Computed values

crystal	space group	system	functional	average volume per atom [Å³/atom]	observed
AuCu	Pm-3m	+1.2% (001) biaxial strain	r2SCAN meta-GGA	14.5	unstrained AuCu (P4/mmm): volume = 14.39 Å³/atom (diffraction)